* erbium silicide ErSi2 (P6/mmm): AM05 lattice constant a 4.055 Å, lattice constant c 3.785 Å [lab value: a = 3.78 Å (hexagonal)]
* chalcanthite (CuSO4·5H2O): revPBE+D3 lattice constant a 5.990 Å, lattice constant b 6.022 Å, lattice constant c 10.822 Å, cell angle α 77.84 degrees, cell angle β 82.46 degrees, cell angle γ 73.40 degrees [lab value: a = 5.968, b = 6.096, c = 10.637 Å (single crystal, 100 K, single-crystal X-ray diffraction, on the paper's own axes)]
* chromium gallium carbide Cr2GaC (P6_3/mmc): BLYP lattice constant a 2.942 Å, lattice constant c 12.595 Å [lab value: a = 2.88, c = 12.61 Å]
* CrC6O6 (Pnma): r2SCANh lattice constant a 11.631 Å, lattice constant b 11.028 Å, lattice constant c 6.288 Å [lab value: a = 11.474, b = 10.894, c = 6.189 Å (11 K, diffraction, on the paper's own axes)]
* sulvanite Cu3VS4 (P-43m): rVV10 lattice constant a 5.419 Å [lab value: a = 5.37 Å (cubic, P-43m cell)]
* erbium chloride ErCl3 (C2/m): LDA lattice constant a 6.657 Å, lattice constant b 11.453 Å, lattice constant c 6.152 Å, cell angle β 110.92 degrees
* alpha-TiPt: PBEsol lattice constant a 4.574 Å, lattice constant b 2.740 Å, lattice constant c 4.824 Å [lab value: a = 4.592, b = 2.761, c = 4.838 Å (powder, on the paper's own axes)]
* ruthenium silicide Ru2Si3 (Pbcn): HSE06+D3 lattice constant a 10.868 Å, lattice constant b 8.823 Å, lattice constant c 5.446 Å [lab value: a = 10.991, b = 8.905, c = 5.495 Å (diffraction, on the paper's own axes)]